DFT results

Crystal & Symmetry & Functional & Remark & Result & experimental value \\
\hline
EuNSr & R3m & r2SCAN+rVV10 & the magnetic order is undecided & magnetic moment 0.0 μB/atom & - \\
Ba2MnReO6 & Fm-3m & r2SCAN+U & - & formation energy -2.6 eV/atom & - \\
CdNa2Sb2Zn & P2_1/m & DFT (PBE) & - & density 4.98 g/cm³; energy above competing phases 3 meV/atom; cohesive energy 1.89 eV/atom & - \\
CsTe2O6 & R-3m & HSE06 hybrid DFT & - & calculated band gap 1.5 eV & band gap = 1.36 eV (powder, diffuse reflectance) \\